Computed values

BaMgAg2In2 (P-3m1, trigonal) by HSE => bulk modulus 43 GPa
Ba3Hf2SnO9 (P-3m1, trigonal) by GGA-PBEsol (remark: doubtful) => directional harmonic mean hole mass ⟨1/mh*⟩⁻¹ 1.177 m0
BeCdSn2Bi4 (I-4, tetragonal) by r²SCAN => lowest Γ-point phonon frequency excluding acoustic modes (imaginary reported as negative) 31.04 cm-1
GaAl2N3 (I-4m2, tetragonal), external pressure of 3 GPa by LDA => calculated lowest direct bandgap 3.470 eV; vs experimental value: GaAl2N3 (alloy, P63mc): band gap = 4.87 eV (film, optical transmittance and reflectance)
Rb2ZnSe2 (Ibam) by r2SCAN+D3(BJ) => V/N 31.5 A^3/atom
Pb2Ge3C (Cm), at 6 GPa by LDA (remark: without LO-TO splitting) => maximum zone-center phonon frequency (no LO-TO splitting) 668 cm-1
TaRuCo (P63/mmc, hexagonal) by r2SCAN+rVV10 => V/N 13.5 A^3/atom
HfAu (P4/nmm, tetragonal) by GGA-PBEsol => mean density of states in a window of roughly ±0.2 eV centred on EF 0.498 states/eV per atom, mean Fermi velocity ⟨vF⟩ 5.043 10⁵ m/s
TiGeO4 (I41/a, tetragonal) by GGA-PBEsol => lowest Γ-point phonon frequency excluding acoustic modes (imaginary reported as negative) 120.1 cm-1, orientation-averaged phonon thermal conductivity at room temperature 5.138 W m⁻¹ K⁻¹, lattice thermal conductivity perpendicular to the c axis at room temperature 5.945 W m⁻¹ K⁻¹, κL along the c axis at room temperature 3.525 W m⁻¹ K⁻¹, Tr(κL)/3 at room temperature with zero isotopic mass variance 5.166 W m⁻¹ K⁻¹
Na2SnCd2Te4 (C2/m) by r²SCAN (remark: doubtful) => directional harmonic mean hole mass ⟨1/mh*⟩⁻¹ 0.470 m0
K4SeSO6 (P3m1, trigonal), biaxially strained by -3% in the (0001) plane by GGA-PBEsol => static k value 9.0
Al (Fm-3m) by GGA-PBEsol => intrinsic resistivity at 300 K 2.4 micro-ohm cm; vs experimental value: resistivity = 2.67 μΩ cm (fcc)